DFT results

- Ta4N5 (I4/m): PBEsol, Reuss's bound at 300 K Reuss-averaged bulk modulus at 300 K (PBEsol) 301.5 GPa
- Ac3Ir (P-3m1): r2SCAN charge-current spin polarization P_j (majority spin positive) 0.0 %
- RbTcO3 (Pm-3m): r2SCAN, from the optical spectrum intraband plasma frequency 3.88 eV
- RaGa2Te4 (I422): r2SCAN electronic part of the relative permittivity (ε_el) 7.24
- Bi2O2S (Pnnm): r2SCAN+D4 density 9.03 g/cm^3, signed distance to the hull of all other phases (positive above) -38 meV per atom
- Si4B2As4O17 (Cm): HSE06 calculated bandgap energy 5.4 eV
- Li2GeO3 (Cmc2_1): HSE06 calculated bandgap energy 5.6 eV; vs experimental value: optical gap 6.0 eV
- RaCaGe (P4/nmm): HSE06 calculated direct band gap 0.44 eV